Relaxed structures from a DFT study of Ba on Li's site in LiNbO3 (R3c)

They can include metastable forms and reference structures, such as a clean host or a free molecule. Learned potentials proposed many of the starting structures, and made any amorphous part.

A periodic cell (BaLi15Nb16O48, net moment 1 μB), relaxed in DD-RSH-CAM with forces of up to 0.23 eV/Å left:
80
Lattice="-5.1376 -8.8986 0 -10.2753 0 0 -5.1376 -2.9662 -9.2559" pbc="T T T"
Li -7.729 -7.391 -9.251
Li -10.22 -3.012 -9.211
Nb -17.867 -10.35 -8.524
Nb -12.874 -10.277 -8.531
Nb -15.445 -6.039 -8.526
Nb -10.313 -6.001 -8.54
O -14.534 -10.595 -7.675
O -9.244 -10.637 -7.677
O -14.877 -4.47 -7.679
O -9.663 -4.404 -7.661
O -6.718 -2.693 -7.651
O -17.307 -8.839 -7.634
O -12.257 -8.826 -7.553
O -14.426 -7.276 -7.631
O -9.263 -7.246 -7.633
O -6.79 -6.184 -7.63
O -11.935 -6.145 -7.612
O -11.83 -2.79 -7.631
Li -15.394 -8.936 -6.96
Li -10.234 -8.936 -6.966
Li -12.862 -4.458 -6.958
Li -7.726 -4.417 -6.996
Nb -10.245 -2.99 -6.268
Nb -5.141 -2.965 -6.261
Nb -12.824 -7.404 -6.205
Nb -7.701 -7.401 -6.21
O -10.855 -10.325 -5.401
O -8.703 -8.726 -5.355
O -13.491 -5.879 -5.364
O -11.276 -4.267 -5.361
O -6.159 -4.245 -5.379
O -13.787 -3.21 -5.41
O -8.63 -3.189 -5.355
O -16.002 -10.36 -5.349
O -13.845 -8.69 -5.308
O -16.373 -7.627 -5.315
O -11.208 -7.611 -5.31
O -8.34 -5.893 -5.331
Li -12.776 -10.35 -4.667
Li -10.277 -5.902 -4.655
Li -5.154 -5.896 -4.681
Li -12.798 -1.554 -4.687
Nb -15.399 -8.923 -3.955
Nb -10.245 -8.882 -3.957
Nb -12.835 -4.455 -3.979
Nb -7.72 -4.446 -3.951
O -11.869 -9.175 -3.13
O -11.85 -5.741 -3.053
O -6.691 -5.711 -3.089
O -4.197 -4.624 -3.112
O -12.259 -2.908 -3.13
O -7.044 -2.929 -3.052
O -4.153 -1.335 -3.055
O -6.718 -9.152 -2.973
O -14.83 -7.436 -2.982
O -9.639 -7.398 -3.025
O -9.325 -4.656 -3.041
O -9.262 -1.26 -2.965
Li -12.803 -7.469 -2.32
Li -7.673 -7.396 -2.313
Li -10.339 -2.956 -2.338
Li -5.126 -3.009 -2.297
Nb -5.091 -5.795 -1.688
Nb -2.704 -1.576 -1.665
Nb -10.289 -5.926 -1.626
Nb -7.555 -1.554 -1.648
O -13.063 -8.825 -0.81
O -11.391 -2.071 -0.788
O -8.226 -8.921 -0.713
O -11.246 -7.193 -0.694
O -6.452 -6.85 -0.66
O -13.842 -6.209 -0.686
O -10.907 -4.466 -0.687
O -5.815 -4.266 -0.654
O -3.64 -2.863 -0.74
O -8.712 -2.671 -0.691
O -5.98 -1.697 -0.722
Ba -15.429 -8.853 -0.591
O -8.763 -6.109 -0.646
Li -7.65 -4.456 -0.007

A periodic cell (BaLi15Nb16O48, net moment 1 μB), relaxed in DD-RSH-CAM with forces of up to 0.15 eV/Å left:
80
Lattice="-5.1376 -8.8986 0 -10.2753 0 0 -5.1376 -2.9662 -9.2559" pbc="T T T"
Li -10.229 -2.979 -9.238
Nb -12.882 -10.255 -8.588
Nb -17.867 -10.366 -8.512
Nb -15.445 -6.054 -8.517
Nb -10.272 -5.945 -8.49
O -9.229 -10.632 -7.653
O -14.863 -4.507 -7.664
O -14.552 -10.675 -7.63
O -17.305 -8.844 -7.632
O -12.169 -8.818 -7.592
O -14.407 -7.302 -7.643
O -9.264 -7.257 -7.635
O -11.917 -6.155 -7.646
O -6.785 -6.183 -7.61
O -9.636 -4.447 -7.619
O -11.833 -2.803 -7.615
O -6.69 -2.71 -7.548
Li -15.378 -8.947 -6.959
Li -10.243 -8.94 -6.984
Li -12.887 -4.449 -6.975
Li -7.676 -4.394 -6.989
Nb -5.205 -2.96 -6.268
Nb -10.237 -2.915 -6.25
Nb -12.816 -7.445 -6.218
Nb -7.701 -7.402 -6.202
O -10.841 -10.318 -5.356
O -13.483 -5.929 -5.358
O -11.285 -4.273 -5.351
O -6.175 -4.259 -5.356
O -13.802 -3.25 -5.399
O -16.036 -10.343 -5.3
O -13.838 -8.722 -5.32
O -8.687 -8.725 -5.336
O -16.367 -7.628 -5.302
O -11.201 -7.615 -5.301
O -8.35 -5.898 -5.323
O -8.646 -3.167 -5.314
Li -12.776 -10.361 -4.679
Li -10.287 -5.902 -4.657
Li -5.16 -5.882 -4.683
Li -12.866 -1.561 -4.707
Nb -12.807 -4.449 -4.029
Nb -7.732 -4.439 -3.95
Nb -15.41 -8.904 -3.926
Nb -10.252 -8.871 -3.946
O -11.863 -9.161 -3.098
O -11.855 -5.747 -3.052
O -6.677 -5.694 -3.125
O -4.21 -4.656 -3.08
O -12.283 -2.927 -3.116
O -14.83 -7.411 -2.953
O -9.62 -7.391 -3.018
O -9.338 -4.65 -3.029
O -7.055 -2.916 -3.045
O -4.141 -1.327 -3.046
O -6.709 -9.143 -2.945
O -9.272 -1.242 -2.942
Li -12.826 -7.45 -2.358
Li -7.663 -7.368 -2.379
Li -10.332 -2.955 -2.357
Li -5.13 -2.974 -2.37
Nb -5.115 -5.746 -1.678
Nb -10.297 -5.925 -1.625
Nb -7.562 -1.555 -1.631
Nb -2.708 -1.58 -1.649
O -13.073 -8.827 -0.788
O -6.398 -6.835 -0.849
O -11.391 -2.083 -0.783
O -8.234 -8.925 -0.697
O -11.227 -7.208 -0.678
O -13.875 -6.201 -0.681
O -8.752 -6.071 -0.651
O -10.931 -4.484 -0.669
O -5.776 -4.294 -0.739
O -3.644 -2.861 -0.718
O -8.709 -2.686 -0.686
O -5.984 -1.717 -0.703
Ba -15.455 -8.863 -0.512
Li -2.599 -4.455 -0.004
Li -7.671 -4.423 -0.006
